Crystal & Space group & System & Method & Remark & Mean electron mass [electron masses] & measured \\
\hline
NbTa₂PO₁₀ & Cm & on the lattice of Ta2NbVO10 & SCAN & doubtful & 1.32 & - \\
SbOBr & P4/nmm & +4.5% biaxial strain in the (001) plane & rev-vdW-DF2 & - & 0.39 & - \\
BaSiCl6 & Fm-3m & - & r²SCAN & - & 0.59 & - \\
Au₂Cs₄AsP & Amm2 & - & HSE & - & 0.43 & - \\
inverse spinel TiMg₂O₄ & Imma & +3% biaxial strain in the (010) plane & GGA-PBEsol & - & 1.27 & - \\
C₄MnNSe₅ & C2/c & - & HLE16 & doubtful & 2.57 & - \\
YH₃ & Pmmn & - & GGA-PBEsol & - & 0.41 & - \\
InLaS₂ & R3̄m & at 1.5 GPa & TM & - & 1.02 & - \\
Ca₂SrTeN₄ & Pmn2₁ & - & GGA-PBEsol & - & 0.34 & - \\
ordered In₀.₅Ga₀.₅P & P3m1 & -3% biaxial strain in the (0001) plane & r²SCAN & - & 0.13 & In0.5Ga0.5P (alloy, F-43m): electron mass 0.092 m_e (film, optically detected cyclotron resonance) \\
HgK₂GeSe₄ & I4̄2m & - & GGA-PBEsol & - & 0.41 & - \\
Cd2Mg3S3Se2 & Imm2 & +1.6% biaxial strain in the (010) plane & optB88-vdW & - & 0.19 & - \\